DFT results

| Crystal | Symmetry | Case | Functional | Remark | Effective mass of electrons [mₑ] | lab value |
|---|---|---|---|---|---|---|
| tetragonal LuSb2O4Cl | P4/mmm | - | DFT (r2SCAN) | - | 0.28 | - |
| tetragonal PtS | P42/mmc | biaxial ε_∥ = +0.75%, (001) plane | rSCAN | - | 1.05 | - |
| monoclinic CoTeCl | C2/m | - | r2SCAN+rVV10 | doubtful | 0.71 | - |
| tetragonal ZrSnSe2S2 | P-4 | at 3 gigapascals | DFT (r2SCAN) | - | 0.57 | - |
| monoclinic LiLu2NbO6 | P21/c | lattice fixed to that of LiLa2NbO6 | hybrid DFT (HSE06) | doubtful | 1.59 | - |
| C2N2O6S2 | C2/c | at 6 GPa | r2SCAN+D3(BJ)-ATM | - | 2.75 | - |
| orthorhombic WMo3S6Se2 | Imm2 | - | rev-vdW-DF2 | doubtful | 0.68 | - |
| rhombohedral Pb3CdSnTe5 | R3m | biaxial ε_∥ = +1.6%, (0001) plane | DFT-PBEsol | doubtful | 0.12 | - |
| tetragonal Bi2O2Se | I4/mmm | under uniaxial strain of -0.8% in the [100] direction | DFT-PBEsol | - | 0.16 | unstrained Bi2O2Se (I4/mmm): electron mass = 0.37 m_e (along c) |
| Pb2HfTiO6 | P4/mmm | - | DFT-PBEsol | doubtful | 0.73 | - |
| triclinic C16H8F6O6S2 | P-1 | at 0.5 gigapascals | HSE06+D3 | doubtful | 2.86 | - |
| monoclinic C10H10F6IN2P | C2/m | - | DFT (LDA) | doubtful | 2.46 | - |
| cubic C4H12Br4FeAs | F-43m | - | HSE06+D3 | doubtful | 3.41 | - |
| cubic PtN2 | Pa-3 | biaxial ε_∥ = +0.8%, (001) plane | TASK | - | 0.53 | - |
| MgHg2S3 | Cm | Cm order | LAK | - | 0.14 | - |
| orthorhombic Ca4N2Se | Cmcm | - | DFT-PBEsol | - | 0.34 | - |
| rhombohedral YOBr | R-3m | - | r2SCAN+rVV10 | - | 1.22 | - |
| monoclinic CH7N7O4 | Pc | - | HISS | - | 5.88 | - |
| orthorhombic Mg4SSe3 | Amm2 | (001) biaxial strain, ε_∥ = +3.6%, ε_⊥ = 0 | hybrid DFT (HSE06) | - | 0.22 | - |
| C18H16S2 | P21/c | at 3 GPa | rVV10 | doubtful: the cell isn't fully relaxed | 2.14 | - |
| NaAlSe2 | I-42d | on the lattice of AgAlSe2 | hybrid DFT (HSE06) | - | 0.25 | - |
| triclinic C16H22Br6F2N2Si | P-1 | - | rVV10 | - | 2.16 | - |
| orthorhombic MgHgZnTe3 | Imm2 | - | MS-B86bl | - | 0.08 | - |
| double perovskite Sr2AlNbO6 | - | - | r2SCAN+rVV10 | - | 0.92 | - |